DFT results

We ran GGA-PBEsol on Al3Sn (space group I4/mmm) and found that its V/N is 19.1 A^3/atom.
When W2PtAl5 (space group P4/mmm) is calculated with GGA-PBEsol, the V/N is 15.0 A^3/atom.
In experiments on unstrained Ge (Fd-3m), the volume is 22.63 Å³/atom (298 K, diffraction). We ran GFN1-xTB (tight binding) on R8 Ge (space group R-3) (-2.25% isotropic strain within the (11-20) plane) and found that its V/N is 21.8 A^3/atom.
We ran GGA-PBEsol on Pd6Ge2Si (space group P-6) (+0.5% biaxial strain in the (0001) plane) and found that its V/N is 14.5 A^3/atom.
We ran GGA-PBE on Zn4Se3S (space group Pm-3m) and found that its V/N is 18.7 A^3/atom.
In the lab, SiSe2 (Ibam) shows a volume of 28.25 Å³/atom (diffraction). When SiSe2 (space group P6_3/mmc) is calculated with rev-vdW-DF2, the V/N is 20.4 A^3/atom.
We ran PET-MAD-S 1.6 (machine-learned potential) on KNa3Ga6 (space group I4mm) (-3% isotropic strain within the (001) plane) and found that its V/N is 23.2 A^3/atom.
We ran PET-OMat-S (machine-learned potential) on CSi4 (space group C2) and found that its V/N is 15.6 A^3/atom.